compound & space group & case & lab value & functional & remark & result \\
\hline
C1 Si1 & P6$_{3}$, No. 173 & start: r²SCAN, carriers: holes & - & G0W0@r2SCAN & - & single-shot GW effective mass of holes in the lightest direction 0.44 m_0; maximum directional hole effective mass (G₀W₀) 3.58 m_0; assured valence-band density of states effective mass in the G0W0 approximation 1.47 m_0; hole Fermi-surface complexity factor from one-shot GW 1.6; assured Fermi surface complexity factor for holes from G0W0 1.6 \\
Ca2BN2Cl & R-3m & - & Ca2BN2Cl (Pnma): volume 16.94 Å³/atom (diffraction) & r2SCAN & - & average volume per atom 17.6 Å3/atom \\
Co1 Fe2 (101) & I4/mmm, No. 139 & - & - & r2SCAN & - & work function Φ 3.99 eV \\
S4 Sn1 Ti1 & P2/m, No. 10 & - & - & TASK & - & calculated E$_{gap}$ 0.00 eV \\
Sc4InSe6 & Cmcm & - & - & r2SCAN & - & λ⟨ω²⟩ (r2SCAN) 94 meV²; logarithmic moment ω$_{log}$ of the Eliashberg spectral function at the r2SCAN level 15.9 meV \\
Be9 Sb2 Si1 Te8 & Pmm2, No. 25 & - & - & r2SCAN+rVV10 & - & bulk modulus 61 GPa \\
GdAu3O6 & P-1 & - & - & r2SCAN & - & formation energy per atom -1.09 eV/atom \\
aragonite-type PrBO$_{3}$ & - & - & - & HSE06 & - & average volume per atom 12.0 Å3/atom \\
B2 O1 S2 & R3m, No. 160 & temperature: 300 & - & Boltzmann equation in r2SCAN+rVV10 & - & directionally averaged lattice thermal conductivity κ$_{L}$ at 300 K from the r2SCAN phonon BTE 46.40 W/(m K); r2SCAN+vdW average phonon linewidth-to-frequency ratio at 300 K 1.1 %; off-diagonal share of the lattice thermal conductivity at 300 K from r2SCAN Boltzmann transport 0.00 % \\
NbSI3 & Pna21 & - & - & a switching path (energies and Berry phases in r2SCAN+D4) & - & theoretical polarization switching field 12.1 MV/cm \\
In1 Sb4 Te7 & P$\bar{3}$m1, No. 164 & - & - & r2SCAN+rVV10 & - & total magnetic moment per atom 0.00 Bohr magnetons per atom \\
Ga2 Li1 N4 Ta1 & Pc, No. 7 & - & - & r2SCAN & - & rigidity modulus 71 GPa; elastic modulus 182 GPa \\
Pd3Te4 & Fd-3m & - & - & r2SCAN & - & average volume per atom 25.4 Å3/atom \\
Ga1 H1 Nb1 Ti2 & P4/mmm, No. 123 & spin-orbit: if heavy & - & linear response in r2SCAN & - & λ$_{ep}$ (r2SCAN, with any SOC correction) 1.29 \\
Mg2 S1 Se1 & R$\bar{3}$m, No. 166 & temperature: 300 & - & Boltzmann equation in PET-MAD, on a structure that the potential relaxed and DFT didn't & - & off-diagonal fraction κ$_{OD}$/κ$_{L}$ at 300 K (phonon Boltzmann transport, MLFF) 4.34 %; fractional four-phonon scattering rate Γ$_{4}$/Γ$_{tot}$ of heat-carrying phonons at 300 K from the Boltzmann transport equation (BTE) using an ML interatomic potential 11.6 %; mean free path above which phonons carry half of the heat at 300 K (Boltzmann transport, machine-learned potential) 13.4 nm; 300 K lattice thermal conductivity (LTC) along a from the Peierls–Boltzmann equation using a machine-learned potential 5.06 W/(m K); κ$_{lat}$ along the b axis at 300 K from the phonon Boltzmann equation with a machine-learned potential 5.06 W/(m K); κ$_{L}$ along c at 300 K (MLIP-BTE) 5.06 W/(m K) \\
Co1 Ge1 La1 & P$\bar{6}$2m, No. 189 & u: 5.2, j: 0.65, double counting: fixed, bands: r2scan, kelvin: 600 & - & r2SCAN+DMFT at 600 K with U = 5.2 eV, J = 0.65 eV and a fixed double counting & - & resistivity change with the assumed scattering rate scaled by 0.1 61 % \\
Au1 Cd1 Cu1 Si1 Te4 & Pc, No. 7 & - & - & AMSET without the carriers' screening of phonons (r2SCAN's bands fitted to HSE06's, with spin-orbit coupling) & - & POP share of the total electron scattering rate at 300 K (pure crystal) 94 %; thermoelectric power factor (PF) anisotropy ratio, best/worst axis, with electron doping optimised for the best axis (AMSET, T = 300 K) 1.3; AMSET-calculated best-axis power factor (PF) at 300 K, maximized over electron concentration 7.1 μW/(cm K²); electrical conductivity at an electron concentration of 10¹⁹ cm⁻³ and 300 K (AMSET) 730 S/cm; electron mobility at n = 10¹⁹ cm⁻³ and 300 K (AMSET) 455 cm² V⁻¹ s⁻¹ \\
Ca6 Fe1 N5 (011) & Pnma, No. 62 & - & - & r2SCAN & - & γ$_{surf}$ 1.04 J/m^2 \\
O9 Sc2 Ti3 & Cmcm, No. 63 & - & - & r2SCAN & - & rigidity modulus 67 GPa; elastic modulus 179 GPa \\
Ba6 Ga2 H1 I1 N6 & Pm, No. 6 & - & - & r2SCAN with the gap of HSE06, with independent particles & - & film extinction coefficient at 193 nm 0.96; n (film, λ = 193 nm) 1.94 \\
F3 H4 Mg1 N1 & P$\bar{4}$m2, No. 115 & - & - & rev-vdW-DF2 & - & average volume per atom 7.6 Å3/atom \\
Lu2PdC3 & P4/nmm & - & - & r2SCAN & - & formation energy per atom -0.32 eV/atom \\
PtPo7O16 & C2/c & - & - & r2SCAN & - & average volume per atom 14.1 Å3/atom \\
As7 Cd4 Ce1 Li1 Sr4 & R3m, No. 160 & - & - & r2SCAN & - & average volume per atom 26.2 Å3/atom \\
B1 CrN & - & - & - & r2SCAN with the gap of HSE06, with independent particles & - & film extinction coefficient at 365 nm 1.54; n (film, λ = 365 nm) 3.27 \\
CsLu(SeO3)I2 & P21/m & - & - & HSE06 & - & total magnetic moment per atom 0.00 Bohr magnetons per atom \\
As4 Cd2 Ge1 Si1 & I$\bar{4}$, No. 82 & - & - & r2SCAN+rVV10 & - & rigidity modulus 32 GPa; elastic modulus 84 GPa \\
Au3 Cr7 O12 & P$\bar{3}$1m, No. 162 & - & - & r2SCAN+U & - & max. atomic moment 2.44 μB; magnetic polarization J 0.00 T; FM stabilisation energy against the most favourable competing order -36 meV per magnetic atom \\
C3 Si4 (110) & I2$_{1}$3, No. 199 & - & - & r2SCAN & - & γ$_{surf}$ 2.09 J/m^2 \\
chalcopyrite CuBTe$_{2}$ & - & - & - & HSE06+D3 & without LO-TO splitting & highest optical phonon frequency at Γ 580 1/cm \\
Ga2 O10 Pd7 & P2/m, No. 10 & - & - & a learned potential, on a structure that the potential relaxed and DFT didn't & - & MLIP-relaxed volume (no DFT relaxation) 11.68 Å3/atom; ΔE$_{f}$ with both energy and relaxation from an ML potential instead of DFT -0.995 eV/atom; ML-potential decomposition energy (negative if stable, structure relaxed by the potential and not by DFT) 39 meV/atom \\
Ge2 K2 O3 & R$\bar{3}$m, No. 166 & carriers: both & - & a thermal average over PBEsol's bands (fitted to HSE06's) & - & HSE06 hole conductivity mass m*$_{cond}$ 0.299 m_0 \\